Compound; Symmetry; System; Theory; Remark; Result; measured
ZrSSe; P3m1, no. 156; two-dimensional structure, 5-layer-thick film; HSE06@PBE; doubtful: the k-mesh, or the interpolation on it, may be too coarse; ionization potential 5.98 eV; -
Ta3Hf2C5; I4/mmm, no. 139; (110) facet, d_slab = 6.8 Å; DFT-PBE; -; surface energy 1.54 J/m²; -
NiCo3Si8; I4/mmm, no. 139; copper substitutional on nickel, 1 out of 4; DFT-r2SCAN; -; substitution energy 1.45 eV; -
SrBa; Pm-3m, no. 221; -; DFT-PBE; -; "transverse speed of sound in a polycrystal 1.313 km/s; elastic Debye temperature 111.8 K"; -
PtIrGeSi; Pmc21, no. 26; (010) facet, d_slab = 18.2 Å; DFT-PBEsol; -; work function 4.93 eV; -
ZnCdSe2; P3m1, no. 156; -; HSE06@PBE; -; theoretical smallest direct gap 1.638 eV; ZnCdSe2 (alloy, F-43m): band gap 2.1 eV (experimental value quoted from Adachi's 2009 compilation)
monoclinic MoTe2; -; bismuth substitutional on tellurium (site 2 of 4), 6.25% Bi substitution; SCAN; -; density of states within about 0.4 eV of the Fermi level 0.316 states/eV per atom; -
In2Ga3As5; R3m; (11-20) surface, 6.2 Å film; DFT-PBE; -; ionization potential 4.96 eV; -
NaSbSe2; R-3m, no. 166; -; DFT-r2SCAN; -; "lattice constant a 4.122 Å; lattice constant c 21.08 Å"; -
rock salt TiN; -; (001) facet, d_slab = 8.4 Å; DFT-PBE; doubtful: it includes the strain energy of another functional's geometry; surface energy 1.25 J/m²; -
Mg6SiGe2; Immm, no. 71; -; MACE-MPA-0+D3(BJ) (machine-learned potential); -; bulk modulus 58 GPa; -
Ta3CN2; Pmm2, no. 25; -; DFT-r2SCAN; -; density of states within about 0.4 eV of the Fermi level 0.217 states/eV per atom; -
Ga3In2ScN6; Cm, no. 8; -; SCAN; -; hole mass (harmonic mean over directions) 0.497 m_e; -
SnGeO4; Pmn21, no. 31; neutral germanium-site vacancy, 24-atom simulation cell; DFT-PBEsol; -; "net spin moment of the cell 3.999 μB; largest spin moment on one atom 0.440 μB"; -
GeSi5; Imm2, no. 44; (100) facet, 7.8 Å film with H-terminated surfaces; DFT-r2SCAN; -; surface energy relative to the bulk and H2 molecules 0.173 J/m²; -
SnZrHf2O8; P1, no. 1; -; DFT-r2SCAN; -; mean electron effective mass 1.36 electron masses; -